Computed values

Crystal	Space group	Case	Theory	Result	observed
hexagonal trisodium antimonide	-	+2% (0001) biaxial strain	PBE0@PBE	calculated bandgap 1.5 eV	Na3Sb (hexagonal, P63/mmc): band gap 1.1 eV (n-type photocathode)
zinc(II) selenide	-	+3% (110) biaxial strain	DFT-PBEsol	ρ_calc 5.170 g/cm3; mean distance to the closest neighbouring atom 2.457 Å; distance from selenium to the closest atom in its first coordination shell 2.457 Å; longest Se bond length in the first coordination shell 2.485 Å; ε⊥ (normal to the (110) plane) -2.051 %	unstrained ZnSe (F-43m): density 5.26 g/cm³ (300 K)
gold	-	-	DFT-PBE	density of states within about 0.2 eV of the Fermi energy 0.282 states/eV per atom; mean Fermi velocity ⟨vF⟩ 13.47 10⁵ m/s; free-carrier plasma energy averaged over all directions 8.974 eV; ρ × λ (directional average) 8.356 10⁻¹⁶ Ω m²; GH 23.73 GPa; E_VRH 67.42 GPa	plasma energy 8.89 eV (Drude fit to optical data), shear modulus 27 GPa (fcc), Young's modulus 80 GPa (fcc, 293 K)
RuPd3	Pm-3m	-	rSCAN	density of states within about 0.4 eV of the Fermi energy 1.432 states/eV per atom	-
D022 NbAl3	I4/mmm	at 15 GPa	DFT-PBE	atomic volume 15 Å³ per atom	-
aluminium	-	P = 5 GPa	DFT-PBEsol	density of states within about 0.2 eV of the Fermi energy 0.376 states/eV per atom; mean Fermi velocity ⟨vF⟩ 14.71 10⁵ m/s; free-carrier plasma energy averaged over all directions 12.40 eV; ρ × λ (directional average) 4.991 10⁻¹⁶ Ω m²	Al (Fm-3m) at ambient pressure: plasma energy 14.98 eV, product of resistivity and mean free path 7.6 10⁻¹⁶ Ω m² (single crystal, by Fuchs' model, residual resistivity against thickness)
β-cristobalite-type germanium oxide	I-42d	-	DFT-PBEsol	electron effective mass m* 0.49 m_0	-
CsBrF6	R-3	-	revPBE	calculated bandgap 4.1 eV	-
Tl	P63/mmc	-	DFT (LDA)	calculated bandgap 0.0 eV	band gap 0 eV (a metal, no gap)
AlB2-type NbB2	P6/mmm	-	DFT-PBEsol	Debye temperature from elastic constants 869.4 K	Debye temperature 846 K (polycrystal, calorimetric, low-temperature specific heat)
In₂NP	P-4m2	-	DFT (LDA)	atomic volume 19 Å³ per atom	-
ordered Mg₀.₅Zn₀.₅O	P-4m2	-1.6% (100) biaxial strain	PW91	electron effective mass m* 0.26 m_0	-